Simulation summary

Compound & Symmetry & System & Functional & Remark & Result & observed \\
\hline
LaSc5Al2O12 & Cm & - & SevenNet-0 (machine-learned potential) & - & volume 11.9 Å³/atom & - \\
LuGa3O6 & Cm & +1.2% biaxial strain in the (010) plane & PBE+D3(BJ) & - & electron effective mass 0.25 m_e & - \\
TiNiCoAl & P4mm & - & GGA-PBE & doubtful & Drude plasma energy (along c) 3.672 eV & - \\
Hf6ZrTaN8 & Fmm2 & (100)-plane biaxial strain: +3% & MACE-MPA-0 (machine-learned potential) & - & volume 12.0 Å³/atom & - \\
WSSe & P3m1 & - & GFN1-xTB (tight binding) & - & electron effective mass 0.57 m_e & - \\
Be2LuN2Cl & P-6m2 & - & RPBE & - & electron effective mass 0.92 m_e & - \\
rock-salt barium sulphide & - & - & GW (G0W0@PBE) & - & theoretical smallest direct gap 3.489 eV & smallest direct gap 3.94 eV (NaCl structure, 2 K, at X) \\
Ba3TaTi2O9 & P4/mmm & uniaxially strained by +1% along [110] & GGA-PBE & - & volume 13.6 Å³/atom & - \\
anti-NiAs-type niobium mononitride & - & uniaxially strained by +0.8% along [1-100] & r²SCAN & - & mean transverse strain -0.278 % & - \\
gamma-gallium(II) selenide & R3m & - & HSE06@PBE & - & theoretical band gap 1.40 eV & band gap 2.1 eV (Photoluminescence) \\
BaAlSiH & P3m1 & (0001)-plane biaxial strain: -1.6% & GW (G0W0@LDA) & - & theoretical band gap 1.06 eV & - \\
C54 TiSi2 & Fddd & +1% uniaxial strain along [010] & PET-OMat-S (machine-learned potential) & - & energy relative to the unstrained cell 0.989 meV/atom; uniaxial stress, positive in tension 2.315 GPa & - \\